When ordered Sn₀.₃₇₅Si₀.₃₇₅Ge₀.₂₅ (Cm, no. 8) is calculated with r2SCAN+SOC, the formation energy is 0.14 eV/atom.

When Cd₅S₃SeTe (Imm2, no. 44) is calculated with EV93, the electron effective mass is 0.15 m_e.

We ran LDA on AgZnCl3 (Cmc21) and found that its electron effective mass is 0.31 m_e.

When TiB₃N₄ (Pm, no. 6) is calculated with PET-MAD-S 1.6 (machine-learned potential), the shear modulus (Hill average) is 163.0 GPa, the Young's modulus (Hill average) is 395.8 GPa, the Poisson's ratio (Hill average) is 0.214, the longitudinal speed of sound in a polycrystal is 11.10 km/s, the transverse speed of sound in a polycrystal is 6.698 km/s and the elastic Debye temperature is 1112 K.

We ran r2SCAN+SOC on ordered Ta₁.₅Nb₂.₅Au (Amm2, no. 38) and found that its density of states within about 0.4 eV of the Fermi level is 0.927 states/eV per atom.

We ran PBEsol+DMFT on FeO (Cmc2₁, no. 36) (in the CoO lattice) and found that its largest lasting moment of a d shell in the paramagnet is 3.858 μB and its largest instantaneous moment of a d shell is 3.877 μB.

When B11 TiAu (P4/nmm, no. 129) (+2.4% strain applied along the [001] axis) is calculated with LDA (remark: without LO-TO splitting), the highest zone-center phonon is 290 cm-1.

When Be₂CdHgTe₄ (I4̄, no. 82) is calculated with HSE06, the calculated smallest direct gap is 1.994 eV.

When Mg2ScWS5O (P1) is calculated with SCAN+rVV10, the density of states within about 0.4 eV of the Fermi level is 0.276 states/eV per atom.

We ran r²SCAN on ScGa₂AlO₆ (R3̄, no. 148) and found that its lowest optical phonon at the zone centre (negative if imaginary) is 140.3 cm⁻¹.

We ran LDA on Ta3Mg (P4/mmm) and found that its lowest optical phonon at the zone centre (negative if imaginary) is 104.1 cm⁻¹.

Experimentally, NiSi (Pnma) has a highest zone-centre phonon of 398 cm⁻¹ (film, Raman scattering at room temperature). When NiSi (P6₃/mmc, no. 194) is calculated with r²SCAN (remark: without LO-TO splitting), the highest zone-center phonon is 366 cm-1.